Calculated properties

r²SCAN predicts that the (331) facet of L21 Cu2MnAl has a work function φ of 4.28 eV. r²SCAN predicts that the (110) facet of MnFeAl (space group P4/nmm, tetragonal) has a work function φ of 4.57 eV. r²SCAN+rVV10 predicts that the (10-13) facet of CaAuAs (space group P63/mmc, hexagonal) has a work function φ of 3.11 eV. r²SCAN gives the (100) facet of LiSc4O5 (space group I4/m, tetragonal) a work function φ of 3.31 eV. r²SCAN gives the (100) surface of Li3CaGa2 (space group C2/m) a work function φ of 2.80 eV. r²SCAN gives the (11-2) facet of CaPd3P2 (space group C2/m, monoclinic) a work function φ of 4.12 eV. r²SCAN gives the (10-14) facet of NdTh (space group R-3m, rhombohedral) a work function φ of 3.06 eV. r²SCAN gives the (101) facet of L10 TiGa a work function φ of 4.36 eV. r²SCAN predicts that the (001) facet of CaW3O9 (space group P21/m, monoclinic) has a work function φ of 5.52 eV. r²SCAN predicts that the (100) facet of Ca2As (space group I4/mmm, tetragonal) has a work function φ of 2.73 eV. r²SCAN gives the (601) facet of Fe8Co2Ga (space group C2/m, monoclinic) a work function φ of 4.81 eV. r²SCAN predicts that the (31-1) facet of Y2Hf2N3 (space group C2/m, monoclinic) has a work function φ of 3.03 eV. r²SCAN predicts that the (112) surface of GdCoGa5 (space group P4/mmm) has a work function φ of 4.16 eV. r²SCAN gives the (210) surface of cubic perovskite BaMoO3 (space group Pm-3m) a work function φ of 2.37 eV. r²SCAN predicts that the (11-20) facet of NbCu2 (space group P6/mmm, hexagonal) has a work function φ of 4.84 eV. r²SCAN gives the (111) facet of Ta3Nb2B6 (space group Cmmm, orthorhombic) a work function φ of 4.26 eV. r²SCAN predicts that the (110) surface of Co2GaAl (space group P4/mmm) has a work function φ of 4.92 eV. r²SCAN gives the (015) facet of VMn2B4 (space group Immm, orthorhombic) a work function φ of 4.56 eV. r²SCAN gives the (0001) facet of Fe3C (space group P6322, hexagonal) a work function φ of 5.10 eV. Measurements on the (110) surface of Al (Fm-3m) find a work function of 4.3 eV (fcc, (110) face, ultraviolet photoemission). r²SCAN predicts that the (110) facet of Al has a work function φ of 4.02 eV. r²SCAN predicts that the (01-13) facet of Fe3Co4Ge2 (space group P-3m1, trigonal) has a work function φ of 4.74 eV. r²SCAN predicts that the (117) surface of Fe4Ni (space group Fmmm) has a work function φ of 4.65 eV. r²SCAN predicts that the (310) facet of Mg3Ru2 (space group P4132, cubic) has a work function φ of 3.83 eV. r²SCAN gives the (111) facet of orthorhombic TiPd martensite a work function φ of 4.04 eV. r²SCAN+rVV10 predicts that the (10-12) facet of PbSc3N2 (space group P63/mmc, hexagonal) has a work function φ of 3.21 eV. r²SCAN predicts that the (100) facet of Ti3MoRh (space group Cmcm, orthorhombic) has a work function φ of 4.38 eV. r²SCAN predicts that the (011) surface of Pd9Si2 (space group Pnma) has a work function φ of 4.65 eV. r²SCAN predicts that the (10-14) facet of Ca2ZnSn3 (space group P63/mmc, hexagonal) has a work function φ of 3.99 eV. r²SCAN predicts that the (210) facet of Sr2NiNbO6 (space group Fm-3m, cubic) has a work function φ of 5.21 eV. r²SCAN predicts that the (110) surface of AuIn2 (space group Fm-3m) has a work function φ of 4.34 eV. Measurements on FeSn (hexagonal kagome (alternating Fe3Sn and Sn2 layers), P6/mmm) find a work function of 4.1 eV (film, (0001) face, secondary electron cut-off photoemission). r²SCAN predicts that the (20-21) facet of kagome FeSn has a work function φ of 4.24 eV. r²SCAN gives the (310) surface of Mg3AlN (space group Pm-3m) a work function φ of 3.53 eV.